| compound | space group | case | theory | remark | result | lab value |
|---|---|---|---|---|---|---|
| VAlBi | P3112 | (0001) surface, 12.1 Å film | GGA-PBE | doubtful | average nearest-neighbor distance ⟨d$_{NN}$⟩ 2.704 Å; slab thickness d between the centres of the outermost atoms 10.97 Å; shortest interatomic distance d$_{min}$ 2.521 Å | - |
| cubic Ca$_{3}$NbO$_{4}$ | Pm$\bar{3}$m | Lu-on-Ca substitution, 1 out of 12 | GGA-PBE | doubtful: it includes the strain energy of another functional's geometry | substitution energy -0.56 eV | - |
| monoclinic TiSn$_{3}$S$_{4}$Se$_{4}$ | Cm | Br-on-S substitution (site 2 of 3), 1 out of 8 | DFT-LDA | doubtful: it includes the strain energy of another functional's geometry | substitution energy -1.05 eV | - |
| (001) baddeleyite-type TaNO surface | - | 7.6 Å thick film | DFT-LDA | - | average nearest-neighbor distance ⟨d$_{NN}$⟩ 1.945 Å; slab thickness d between the centres of the outermost atoms 7.230 Å; shortest interatomic distance d$_{min}$ 1.900 Å | - |
| (001) tetragonal TaSi$_{2}$ surface | I4/mmm | 12.3 Å thick film | CHGNet 0.3.0 (machine-learned potential) | - | surface formation energy 0.66 J/m^2 | - |
| (010) monoclinic InGaPAs surface | Cm | 6.2 Å thick film | GGA-PBE | - | valence band maximum below the vacuum level 5.34 eV | - |
| (110) cubic Na$_{2}$S surface | Fm$\bar{3}$m | 6.8 Å thick film | GGA-PBEsol | doubtful: it includes the strain energy of another functional's geometry | surface formation energy 0.43 J/m^2 | - |
| (110) tetragonal TiAgAl$_{2}$ surface | P4/mmm | 10.2 Å thick film | GGA-PBE | - | N(E) within ~0.2 eV of E$_{F}$ 0.653 states/eV per atom | - |
| VO$_{2}$(R) | - | (100) face, 11.3 Å thick film | GGA-PBEsol | - | average nearest-neighbor distance ⟨d$_{NN}$⟩ 1.844 Å; slab thickness d between the centres of the outermost atoms 11.04 Å; shortest interatomic distance d$_{min}$ 1.744 Å | - |
| orthorhombic HfTi$_{2}$SnO$_{8}$ | Imm2 | - | MACE-MPA-0+D3(BJ) (machine-learned potential) | - | shear modulus (VRH average) 93.50 GPa; Young's modulus (Voigt–Reuss–Hill average) 243.7 GPa; highest phonon frequency at q = 0 for the cell used in the calculation 778.2 cm-1; mixing enthalpy with respect to Immm HfTi$_{3}$O$_{8}$ and Immm HfSn$_{3}$O$_{8}$ 15.24 meV atom⁻¹; Poisson's ratio from the Hill-averaged bulk and shear moduli 0.303; polycrystalline longitudinal elastic wave velocity v$_{l}$ 7.263 km/s | - |
| tetragonal Sn$_{3}$PbO$_{4}$ | I4mm | - | r²SCAN+rVV10 | - | V/N 17.9 A^3/atom | - |
| CdZnIn4O8 | F-43m | neutral In vacancy, 28-atom cell, from the pure elements | PBE+D3 | doubtful: it includes the strain energy of another functional's geometry | defect formation enthalpy ΔH$_{f}$ 8.37 eV | - |
| PdAu | P4/nmm | (110) surface, 8.1 Å film | RPBE | doubtful: it includes the strain energy of another functional's geometry | surface formation energy 0.98 J/m^2 | - |
| β-InSe | P6$_{3}$/mmc | two-dimensional (2D) nanosheet, 2 layers thick | DFT-LDA | - | EA 4.75 eV | InSe (layered, R3m): electron affinity = 4.45 eV (few layers) |
| (11$\bar{2}$0) trigonal TaWC surface | P3m1 | 9.2 Å thick film | GGA-PBE | doubtful: it includes the strain energy of another functional's geometry | surface formation energy 3.61 J/m^2 | - |
| MgYAg | P-62m | (10-10) surface, 19.6 Å film | optB88-vdW | - | E$_{vac}$ − E$_{F}$ 2.72 eV | - |
| orthorhombic CsGdCdTe$_{3}$ | Cmcm | Bi-on-Te substitution (3-fold site), 1 out of 18 | GGA-PBEsol | - | cell length a 4.465 Å; unit cell dimension b 16.82 Å; unit-cell edge length c 11.68 Å; average bond length at the dopant site (3 nearest neighbors) 3.091 Å; per-atom volume change ΔV/V$_{0}$ -0.245 % | - |
| AgP2 | P21/c | (001) surface, 7.2 Å film | GGA-PBE | - | surface formation energy 0.92 J/m^2 | - |
| triclinic KNaLi$_{6}$Pb$_{2}$O$_{8}$ | P1 | - | r²SCAN | doubtful | hole conductivity effective mass (directional harmonic mean) 4.273 m0 | - |
| (100) orthorhombic ordered PbS$_{0.5}$Se$_{0.5}$ surface | Pmn2$_{1}$ | 6.4 Å thick film | HSEsol | - | computed smallest valence-to-conduction band gap at the same k-point 1.439 eV | bulk PbS0.5Se0.5 (alloy, Fm-3m): band gap = 0.33 eV (300 K) |
| rhombohedral TiHfCN | R3m | Ta-on-Hf substitution, 1 out of 7 | PET-MAD-S 1.6 (machine-learned potential) | - | substitution energy 1.11 eV | - |
| monoclinic BiSbTe$_{3}$ | C2/m | two-dimensional (2D) nanosheet, 2 layers thick | PBE+D3(BJ) | - | valence band maximum below the vacuum level 4.79 eV | - |
| (010) monoclinic Al$_{2}$Se$_{3}$ surface | Cc | 13.4 Å thick film | SCAN | - | valence band maximum below the vacuum level 6.31 eV | - |
| (010) orthorhombic Ti$_{3}$CN$_{2}$ surface | Cmmm | 12.7 Å thick film | r²SCAN | - | average nearest-neighbor distance ⟨d$_{NN}$⟩ 2.081 Å; slab thickness d between the centres of the outermost atoms 10.81 Å; shortest interatomic distance d$_{min}$ 2.004 Å | - |
| monoclinic Na$_{3}$BS$_{3}$ | C2/c | - | r²SCAN+D3(BJ) | - | V/N 19.7 A^3/atom | volume = 20.90 Å³/atom (diffraction) |
| orthorhombic NiSi | Pmmn | Zn-on-Ni substitution, 25% Zn-doped, under +0.75% (001) epitaxial strain | GGA-PBE | - | N(E) within ~0.4 eV of E$_{F}$ 0.379 states/eV per atom | - |
| trigonal Se | P3$_{1}$21 | - | PBE+D3(BJ) | - | computed largest gap near E$_{F}$ 0.439 eV; computed energy separation between the highest filled and lowest empty states 0.439 eV | band gap = 1.8 eV (298 K) |
| (110) anatase-type ZrO$_{2}$ surface | I4$_{1}$/amd | 5.6 Å thick film | RPBE | doubtful: it includes the strain energy of another functional's geometry | surface formation energy 1.14 J/m^2 | ZrO2 (monoclinic, P21/c): mean surface energy = 2.9 J/m² (surface enthalpy, hydrated surface, averaged over facets, calorimetry on nanoparticles) |
| periclase (MgO) | - | (110) face, 4.5 Å thick film | LAK | - | valence band maximum below the vacuum level 4.70 eV | MgO (Fm-3m): ionisation energy = 6.7 eV (MIES) |
| (010) orthorhombic WNbO$_{4}$ surface | Cmmm | 14.1 Å thick film | GGA-PBEsol | - | N(E) within ~0.2 eV of E$_{F}$ 0.464 states/eV per atom | - |
| hexagonal NbWS$_{4}$ | P$\bar{6}$m2 | - | DFT-LDA | - | N(E) within ~0.4 eV of E$_{F}$ 0.363 states/eV per atom | - |
| B19 MoIr | - | - | GGA-PBE | - | V/N 15.0 A^3/atom | volume = 14.64 Å³/atom (diffraction) |